YBi2O3Cl3 in #11 was studied in r2SCAN+D4, where its atomic volume equals 18.4 Å^3/atom.

Within DFT (PBEsol), AlB2-type ZrB2 in P6/mmm is found to have an atomic volume of 10.1 Å^3/atom. As measured, it has a volume of 10.18 Å³/atom (diffraction).